Calculated properties

Calculations on the (110) surface of Cu4TiTe4 (space group P-43m) with r2SCAN meta-GGA yield a surface energy γ of 0.47 J/m².
Calculations on MgCd2Se3 (space group No. 36) with r²SCAN+rVV10 yield a ρ_calc of 4.88 g cm⁻³, a signed distance to the hull of all other phases (positive above) of 8 meV per atom and an atomization energy per atom of 3.06 eV atom⁻¹.
With r2SCAN meta-GGA, we obtain for 4H-BaRhO3 (space group No. 194) a net magnetic moment μ of 0.20 μB/atom.
Calculations on Mo4Cr5 (space group No. 139) with r2SCAN meta-GGA yield a V/N of 14.2 Å3/atom.
In the lab, Ca3V2O8 (R3c) shows a band gap of 3.55 eV (powder, UV-vis diffuse reflectance). Calculations on Ca3V2O8 (space group No. 166) with HSE06 hybrid DFT yield a calculated direct gap Eg^dir of 5.17 eV.
Calculations on ZnSnF4 (space group P-1) with r²SCAN+rVV10 yield a V/N of 13.2 Å3/atom.
Calculations on a (0 4 1) slab of PtSi15C16 (space group No. 8) with r2SCAN meta-GGA (remark: may be polar) yield a surface energy γ of 2.36 J/m².
With the study of a defect (r²SCAN, against HSE06's band edges), we obtain for substitutional Ag on the Sc site in La3Sc5O12 (space group No. 230) a mid-gap defect formation energy in the most favourable chemical-potential limit of 0.97 eV.
With r2SCAN meta-GGA, we obtain for KNF5 (space group P-1) a V/N of 17.3 Å3/atom.
With r2SCAN meta-GGA, we obtain for MnCoNiSn (space group P4/nmm) a V/N of 13.5 Å3/atom.
In the lab, NiSb (P63/mmc) shows a formation enthalpy of -20 kcal/mol, or -0.434 eV/atom (298 K). Calculations on hexagonal NiSb with r2SCAN meta-GGA yield a formation energy per atom of -0.25 eV atom⁻¹.
Experiment gives MnAl2O4 (Fd-3m) a bulk modulus of 200 GPa (single crystal, Brillouin scattering). Calculations on MnAl2O4 spinel (space group No. 227) with r2SCAN meta-GGA yield an incompressibility of 200 GPa.
Calculations on Au2CdIn (space group Pm) with r2SCAN meta-GGA yield an incompressibility of 79 GPa.
With r2SCAN meta-GGA, we obtain for Pd8CuAu2 (space group No. 12) an elastic shear modulus of 46 GPa and a Young's modulus of 127 GPa.
With r2SCAN meta-GGA, we obtain for a (1 1 0) slab of In7Ga24SiN32 (space group No. 215) a surface energy γ of 1.76 J/m².
Calculations on Ti2SiN (space group P63/mmc) with r2SCAN meta-GGA yield a r2SCAN full-QHA average linear CTE at 300 K of 8.8 ppm/K and a proportion of the positive part of the thermal expansion coefficient α at 300 K cancelled by phonons with Grüneisen parameter γ < 0, from the r2SCAN functional of 0.00 %.
With r2SCAN meta-GGA, we obtain for a neutral S vacancy in Y2GeS (space group No. 141) a total magnetic moment change ΔM upon vacancy formation of 0.00 μB.
With band alignment (HSE06, as a correction to r²SCAN+U), we obtain for a (0 1 0) slab of Zn2WO4 (space group No. 15) an E_CBM − E_CBM(InP) at the HSE06 level of 0.19 eV, a HSE06 hole injection barrier from InP of 0.34 eV and a minimum carrier injection barrier from InP at the lowest-energy surface in HSE06 of 0.19 eV.
With r2SCAN meta-GGA, we obtain for a (1 0 0) slab of BaZr5O11 (space group No. 14) a surface energy γ of 1.11 J/m².
With r2SCAN meta-GGA, we obtain for Ga4SiS4 (space group Pa-3) a m*_DOS,e of 2.73 mₑ, a hole density-of-states effective mass of 2.15 mₑ, a closest approach in energy of the next band to the lowest conduction band in the vicinity of the CBM of 0.00 eV, an electron effective mass in the lightest direction of 0.85 mₑ, a largest principal value of the conduction-band effective mass tensor of 0.85 mₑ and a splitting between the spin-up and spin-down conduction band minima of 0.00 eV.
Calculations on Hg2BeTe3 (space group No. 9) with G0W0@r²SCAN (with r²SCAN's spin-orbit coupling added) yield a calculated minimum direct band gap (G0W0+SOC) of 1.01 eV and a calculated ΔEg (direct minus fundamental, SOC-corrected G0W0) of 0.00 eV.
Calculations on the H interstitial in low-pressure Mg3BN3 with the study of a defect (r²SCAN, against HSE06's band edges) yield a mid-gap defect formation energy in the most favourable chemical-potential limit of 0.31 eV.
With HSE06 hybrid DFT, we obtain for K2ZnBr3Cl (space group No. 11) a calculated direct gap Eg^dir of 5.08 eV.
With HSE06, as a correction to r²SCAN+rVV10, we obtain for a (0 1 0) slab of Gd2HgO4 (space group No. 12) a HSE06 ionisation potential (IP) of 5.62 eV and an E_vac − EC (HSE06) of 1.92 eV.